PBEsol predicts that orthorhombic Zr₂PtPd (Pmn2₁) has a density of electronic states g(E) within roughly 0.4 eV on either side of the Fermi level of 0.792 states/eV per atom, a polycrystalline shear modulus in the Voigt-Reuss-Hill approximation of 44.01 GPa, a Young's modulus (Voigt–Reuss–Hill average) of 121.2 GPa, a Poisson's ratio (Hill) of 0.377, a longitudinal wave velocity of the polycrystalline aggregate of 4.543 km/s and a shear sound speed (polycrystalline) of 2.017 km/s.
HSEsol gives the In_Mg defect in monoclinic SrMgCu₂Ga₂ (C2/m) (1 in every 4 substituted) a density of electronic states g(E) within roughly 0.4 eV on either side of the Fermi level of 0.324 states/eV per atom.
HSE06 gives tetragonal Y₂Sc₂Ge₂N (I4/mmm) a density of electronic states g(E) within roughly 0.4 eV on either side of the Fermi level of 0.512 states/eV per atom.
HSE06 gives the neutral v_Si defect (site 5 of 5) in orthorhombic SnSi₅C₄Ge₂ (Pmm2) (48-atom simulation cell) a density of electronic states g(E) within roughly 0.4 eV on either side of the Fermi level of 0.063 states/eV per atom.
HSE06 predicts that trigonal Fe₃Co₂Ni₃ (P3m1) (remark: doubtful: the cell isn't fully relaxed) has a density of electronic states g(E) within roughly 0.4 eV on either side of the Fermi level of 0.568 states/eV per atom, a near-E_F spin polarization of -62.92 % and a largest local spin magnetic moment μ_spin of 3.094 μ_B.
PBEsol gives rhombohedral Sn₅Si₂Ge₇ (R3m) a density of electronic states g(E) within roughly 0.4 eV on either side of the Fermi level of 0.129 states/eV per atom.
vdW-DF3-opt2 gives the neutral Nᵢ defect in Mg₂Ni₃Si Laves phase (24-atom simulation cell) a density of electronic states g(E) within roughly 0.4 eV on either side of the Fermi level of 0.454 states/eV per atom.
PBEsol predicts that Rh3Pt5 (I4/mmm) has a density of electronic states g(E) within roughly 0.4 eV on either side of the Fermi level of 1.569 states/eV per atom.
MS-B86bl gives the Pb_Mn defect in full-Heusler MnFe₂Si (1 in every 8 substituted) a density of electronic states g(E) within roughly 0.4 eV on either side of the Fermi level of 0.577 states/eV per atom, a near-E_F spin polarization of 75.81 %, a total spin magnetic moment of the cell of 21 μ_B and a largest local spin magnetic moment μ_spin of 2.738 μ_B.
r2SCAN predicts that the neutral Hfᵢ defect in tetragonal HfCuGeSi (P4/nmm) (32-atom simulation cell) has a density of electronic states g(E) within roughly 0.4 eV on either side of the Fermi level of 0.252 states/eV per atom.
HSE06 predicts that Se substituting for Te in Sc4CuTe (P21/m) (1 in 4) has a density of electronic states g(E) within roughly 0.4 eV on either side of the Fermi level of 0.661 states/eV per atom.
HISS gives triclinic CaNi₂In₂ (P1̄) (remark: doubtful: it relaxed to a cell whose proportions differ from the given one's by over 8%) a density of electronic states g(E) within roughly 0.4 eV on either side of the Fermi level of 0.360 states/eV per atom.
PBEsol predicts that the Zr_Ti defect in orthorhombic TiPd martensite (1 in every 16 substituted) has a density of electronic states g(E) within roughly 0.4 eV on either side of the Fermi level of 1.153 states/eV per atom.
PBEsol gives orthorhombic Be₄FeRu₃Si₄ (Imm2) (remark: doubtful: it relaxed to a cell whose proportions differ from the given one's by over 8%) a density of electronic states g(E) within roughly 0.4 eV on either side of the Fermi level of 0.131 states/eV per atom and a BeRuSi–BeFeSi mixing energy (I4mm endmembers as reference) of 17.48 meV per atom.
HSE06 predicts that the neutral v_Ti defect (8-fold site) in tetragonal Ti₂Pd₂Ni₂InAl (P4̄m2) (32-atom simulation cell) has a density of electronic states g(E) within roughly 0.4 eV on either side of the Fermi level of 0.508 states/eV per atom.
r2SCAN gives a neutral Zr vacancy (site 2 of 2) in Zr8ZnN4 (P-1) (26-atom cell) a density of electronic states g(E) within roughly 0.4 eV on either side of the Fermi level of 0.571 states/eV per atom.
PBEsol gives tetragonal Pt₄CuAg (I4̄m2) (remark: doubtful) a density of electronic states g(E) within roughly 0.4 eV on either side of the Fermi level of 0.419 states/eV per atom.
r2SCAN predicts that a neutral Sc-on-Bi antisite in Sc3P2Bi (P63/mmc) (36-atom cell) has a density of electronic states g(E) within roughly 0.4 eV on either side of the Fermi level of 0.437 states/eV per atom.
r2SCAN+SOC gives the neutral Hᵢ defect in tetragonal Ba₂Pt₃PdZn₄ (P4̄m2) (30-atom simulation cell) a density of electronic states g(E) within roughly 0.4 eV on either side of the Fermi level of 0.331 states/eV per atom.
HSEsol gives the neutral v_S defect in rhombohedral LaYPS (R3m) (52-atom simulation cell) a density of electronic states g(E) within roughly 0.4 eV on either side of the Fermi level of 0.291 states/eV per atom.
LDA predicts that monoclinic AgBi₂F₈ (C2/m) has a density of electronic states g(E) within roughly 0.4 eV on either side of the Fermi level of 0.305 states/eV per atom.
LDA predicts that the Cd_Al defect in tetragonal NbRuAl₂ (P4/mmm) (doped with 25% cadmium) has a density of electronic states g(E) within roughly 0.4 eV on either side of the Fermi level of 0.677 states/eV per atom.
r2SCAN predicts that a neutral Pd-on-Sc antisite in Sc2Pd8Te (P4/mmm) (33-atom cell) has a density of electronic states g(E) within roughly 0.4 eV on either side of the Fermi level of 0.437 states/eV per atom.
TASK gives Mn3Ge (P63/mmc) a density of electronic states g(E) within roughly 0.4 eV on either side of the Fermi level of 0.543 states/eV per atom, a near-E_F spin polarization of -27.46 % and a largest local spin magnetic moment μ_spin of 3.166 μ_B. Experimentally, it has an ordered moment of 2.2 μB (hexagonal, breathing kagome, for Mn, 10 K, polarized neutron diffraction).
PBEsol gives the neutral Ga_Cu defect in tetragonal CaPtCuGa₂ (I4̄m2) (25-atom simulation cell) a density of electronic states g(E) within roughly 0.4 eV on either side of the Fermi level of 0.458 states/eV per atom.
PBEsol predicts that the neutral v_Ir defect (next to 2 Fe, 8 Ir and 2 Pt) in tetragonal FeIr₆Pt (P4/mmm) (32-atom simulation cell) has a density of electronic states g(E) within roughly 0.4 eV on either side of the Fermi level of 1.156 states/eV per atom, a near-E_F spin polarization of 11.83 % and a largest local spin magnetic moment μ_spin of 2.192 μ_B.
HSE06 gives the Mn_V defect (next to 8 V) in cubic V₇Ru (Im3̄m) (1 in every 28 substituted) a density of electronic states g(E) within roughly 0.4 eV on either side of the Fermi level of 0.940 states/eV per atom.
r2SCAN predicts that rhombohedral PdZrF₆ (R3̄) (remark: doubtful: it relaxed to a cell whose proportions differ from the given one's by over 8%) has a density of electronic states g(E) within roughly 0.4 eV on either side of the Fermi level of 0.646 states/eV per atom.
mBEEF gives orthorhombic Ca₂SiTe₄ (Cmmm) a density of electronic states g(E) within roughly 0.4 eV on either side of the Fermi level of 0.126 states/eV per atom.
PBEsol gives the neutral In_Ti defect (11-fold site) in tetragonal Ti₅InGa₂ (I4/mcm) (32-atom simulation cell) a density of electronic states g(E) within roughly 0.4 eV on either side of the Fermi level of 1.150 states/eV per atom.
r2SCAN gives the Y_In defect in L12 Pt₃In (doped with 12.5% yttrium) a density of electronic states g(E) within roughly 0.4 eV on either side of the Fermi level of 0.661 states/eV per atom.
HISS predicts that the neutral Yᵢ defect in rhombohedral Ca₄Y₃ScTe₈ (R3̄m) (32-atom simulation cell) has a density of electronic states g(E) within roughly 0.4 eV on either side of the Fermi level of 0.443 states/eV per atom.